Q: What does DFT-r2SCAN give for hexagonal GaMn₃ [P6₃/mmc] (remark: not the ground state; doubtful: it includes the strain energy of another functional's geometry)?
A: The formation energy is 0.1 eV/atom.

Q: What does optB86b-vdW give for hexagonal WSeTe [P6̄m2] (remark: doubtful: it includes the strain energy of another functional's geometry)?
A: The formation energy is -0.3 eV/atom.

Task: estimate the DFT (LDA) result for orthorhombic ordered AgGa₀.₅Al₀.₅S₂ [Aem2] (remark: doubtful: it includes the strain energy of another functional's geometry).
Answer: formation energy -0.7 eV/atom

Task: estimate the rSCAN result for orthorhombic ordered Ta₀.₅Nb₁.₅AsN [Pmm2] (remark: doubtful: it includes the strain energy of another functional's geometry).
Answer: formation energy -0.7 eV/atom

Task: estimate the r2SCAN+rVV10 result for tetragonal Bi₂LaCsO₇ [P4/mmm] (remark: doubtful: it includes the strain energy of another functional's geometry).
Answer: formation energy -1.8 eV/atom

Q: What does DFT-r2SCAN give for SnGeSeTe [R3m] (remark: doubtful: it includes the strain energy of another functional's geometry)?
A: The formation energy is -0.2 eV/atom.

Q: What does MACE-MPA-0 (machine-learned potential) give for rhombohedral In₂MgN₂ [R3̄m]?
A: The formation energy is -0.2 eV/atom.

Q: What does DFT-PBEsol give for hexagonal Mo₂K₃O₇I [P6₃/mmc]?
A: The formation energy is -2.1 eV/atom.

Task: estimate the DFT-r2SCAN result for trigonal SnSi₅Ge₆ [P3m1].
Answer: formation energy 0.1 eV/atom

Task: estimate the MACE-MPA-0 (machine-learned potential) result for rhombohedral ordered Zr₀.₅Hf₀.₅N [R3̄m].
Answer: formation energy -1.8 eV/atom

Q: What does PET-MAD-S 1.6+D3(BJ) (machine-learned potential) give for orthorhombic Al₂AgKF₈ [Cmmm]?
A: The formation energy is -3.3 eV/atom.

Task: estimate the rSCAN result for cubic Sn₂LaNaO₆ [Fm3̄m].
Answer: formation energy -2.3 eV/atom

Experiment gives NaMgF3 (Pnma) a formation enthalpy of -3.527 eV/atom (powder, 298 K, precipitation calorimetry).
Q: What does DFT-PBEsol give for orthorhombic sodium magnesium fluoride [Pnma]?
A: The formation energy is -3.3 eV/atom.

Task: estimate the DFT-PBEsol result for tetragonal BiNi₂LaSi [I4mm].
Answer: formation energy -0.6 eV/atom

Task: estimate the MACE-MPA-0 (machine-learned potential) result for IrFeCoSi [F-43m].
Answer: formation energy -0.3 eV/atom

Task: estimate the DFT-PBEsol result for rhombohedral ordered MnS₀.₅Se₀.₅ [R3̄m] (remark: doubtful).
Answer: formation energy -0.4 eV/atom

Task: estimate the BLYP result for NaMgP [P63mc].
Answer: formation energy -0.7 eV/atom

Q: What does DFT-PBEsol give for rhombohedral Fe₃Mn₃Ge₂ [R3̄m] (remark: doubtful)?
A: The formation energy is -0.2 eV/atom.

Q: What does DFT (LDA) give for hexagonal ReTiS₂Se₂ [P6̄m2] (remark: doubtful: it includes the strain energy of another functional's geometry)?
A: The formation energy is -0.8 eV/atom.

Measurements on GeO2 (phase not stated) find a formation enthalpy of -580 kJ/mol (298 K).
Task: estimate the DFT-PBE result for beta-quartz germania [P6₂22].
Answer: formation energy -1.6 eV/atom

Task: estimate the MACE-MPA-0 (machine-learned potential) result for hexagonal platinum diselenide [P6₃/mmc] (remark: doubtful: it includes the strain energy of another functional's geometry).
Answer: formation energy 0.0 eV/atom

Task: estimate the DFT-PBEsol result for trigonal Al₆N₅As [P3m1].
Answer: formation energy -1.2 eV/atom

Q: What does DFT (LDA) give for tetragonal GeSb₂Se₄ [I4̄m2] (remark: doubtful: it includes the strain energy of another functional's geometry)?
A: The formation energy is -0.2 eV/atom.

Experiment gives MnAl (phase not stated) a formation enthalpy of -43.4 kJ/mol.
Task: estimate the DFT (LDA) result for tetragonal MnAl [P4/mmm] (remark: not the ground state; doubtful: it includes the strain energy of another functional's geometry).
Answer: formation energy -0.1 eV/atom